1. Na3HClF [#12]: HSE06 (remark: doubtful: the cell and its end members may not have kept one structure) energy of mixing from Na3HF2 and Na3HCl2 in the P-3m1 structure 52.86 meV/atom
2. Ta3Cr8Ga [#156], Cr-site Mo (site 2 of 4), substituted fraction x = 1/24: r2SCAN lattice constant a 4.843 Å, lattice constant c 7.986 Å, mean distance from the doped site to its 6 nearest neighbours 2.497 Å, change in volume per atom 1.084 %
3. Ca6As3O2 [#69], As-site Sb (8-fold site), substituted fraction x = 1/9: GAM density of states within about 0.4 eV of the Fermi level 0.535 states/eV per atom
4. ScSiSe3 [R-3]: HSE06+D3(BJ) mean electron mass 0.74 m_e
5. Sr4Pb4Si3Ge [Pm]: HSE06 density of states within about 0.4 eV of the Fermi level 0.391 states/eV per atom
6. B2 CoAl, Co-site Cd, substituted fraction x = 1/16: LDA density of states within about 0.4 eV of the Fermi level 0.565 states/eV per atom, net spin moment of the cell 0.006 μB, largest spin moment on one atom 0.001 μB
7. InGa2As2Sb [#44]: HSE06 calculated smallest direct gap 0.317 eV, hole mass (harmonic mean over directions) 0.069 m_e
8. FeCo8Ni [Pm], Zn substituting for Fe, 1 in 4: GAM density of states within about 0.4 eV of the Fermi level 0.967 states/eV per atom, spin polarisation near the Fermi level -72.94 %, net spin moment of the cell 65.67 μB, largest spin moment on one atom 2.699 μB
9. SnGe(0001) slab [#194], 14.1 Å film with H-terminated surfaces: HSE06 ionization energy 4.69 eV
10. Zr5CSb3 [#193], Zr-site Na (17-fold site), substituted fraction x = 1/20: HSE06 substitution energy 2.01 eV
11. 2H-ScCuO2, Cu-site Ir, substituted fraction x = 1/8: r2SCAN (remark: doubtful: differences from other cells or methods may come from unequal k-meshes, smearings or other settings) largest spin moment on one atom 1.153 μB
12. perovskite CsCaH3 [#221]: PBEsol hole mass (harmonic mean over directions) 0.785 m_e, shear modulus (Hill average) 20.72 GPa, Young's modulus (Hill average) 48.82 GPa, elastic constant C11 54.44 GPa, elastic constant C12 10.66 GPa, elastic constant C44 19.98 GPa
13. MgB7 [Imma], Zn substituting for B (site 1 of 5), 1 in 28: HSE06 calculated widest gap near the Fermi level 1.011 eV, calculated gap between filled and empty levels 0.000 eV; vs experiment: undoped MgB7 (Imma): band gap 1.9 eV (single crystal, UV-vis spectroscopy)
14. Rh3CuAl4 [#47], neutral Al on the Cu site, 32-atom simulation cell: SCAN+rVV10 density of states within about 0.4 eV of the Fermi level 0.296 states/eV per atom
15. AgCu4Al3 [Pmma], neutral Al-on-Ag antisite, 32-atom cell, from the pure elements: HSE06 (remark: doubtful: it includes the strain energy of another functional's geometry) defect formation energy -0.35 eV
16. HfNbTe4 [#164], Nb-site Bi, substituted fraction x = 1/4: rVV10 density of states within about 0.4 eV of the Fermi level 0.479 states/eV per atom
17. SrMgAgZn [R3m]: r2SCAN density of states within about 0.4 eV of the Fermi level 0.523 states/eV per atom
18. AlGa3Te3S [Cm]: HSE06+D3 volume 28.4 Å³/atom
19. Rb2Mo3As3 [#187], neutral vacancy on the Mo sublattice (site 2 of 2), 32-atom supercell, elemental reference states: r2SCAN+rVV10 (remark: doubtful: it includes the strain energy of another functional's geometry) defect formation energy 2.07 eV
20. PtPd4Cu4(100) slab [#139], 8.0 Å thick: r2SCAN+SOC density of states within about 0.2 eV of the Fermi level 1.011 states/eV per atom
21. Mg3Zr4 [#176]: mBEEF density of states within about 0.4 eV of the Fermi level 0.843 states/eV per atom
22. Li2AlBS4 [#82], B-site Be, substituted fraction x = 1/8: HSE06 substitution energy 0.75 eV
23. IrPd2Sn4, (10-11) slab, film thickness ~11 Å, plane indexed on the ordered lattice, Pb replacing the outermost Sn atoms: HSE06 calculated band gap 0.00 eV
24. 2H epsilon-GaSe, Se-site C (site 1 of 2), substituted fraction x = 1/16: r2SCAN+D3(BJ) lattice constant a 3.737 Å, lattice constant c 15.67 Å, change in volume per atom -3.455 %
25. Ag2ZnSiO4 [#7], Si-site Ni, substituted fraction x = 1/4: r2SCAN lattice constant a 5.448 Å, lattice constant b 5.492 Å, lattice constant c 8.790 Å, mean distance from the doped site to its 4 nearest neighbours 1.822 Å, change in volume per atom 0.780 %
26. Mo3Ge4Si2 [#12]: r2SCAN lattice constant a 8.701 Å, lattice constant b 3.278 Å, lattice constant c 9.863 Å
27. W2MoGe2Si4 [I4mm], (110) surface, 6.9 Å film: HSE06 calculated band gap 0.00 eV
28. VTaNbC3 [P3m1], neutral Ta vacancy (site 2 of 2), 48-atom cell, from the pure elements: r2SCAN+rVV10+SOC defect formation energy 4.09 eV
29. Cu3Au-type Ni3In, Ni-site Sc, substituted fraction x = 1/24: PBEsol substitution energy -0.94 eV
30. Sc2Ga5Al [Pbam], neutral Ga-on-Al antisite, 32-atom cell, from the pure elements: HSE06 (remark: doubtful: it includes the strain energy of another functional's geometry) defect formation energy -0.01 eV
31. IrCoAl2(110) slab [#123], 8.3 Å thick: PBEsol surface energy 2.32 J/m2
32. ScZrZn2(110) slab [#123], 11.5 Å thick: r2SCAN surface energy 1.55 J/m2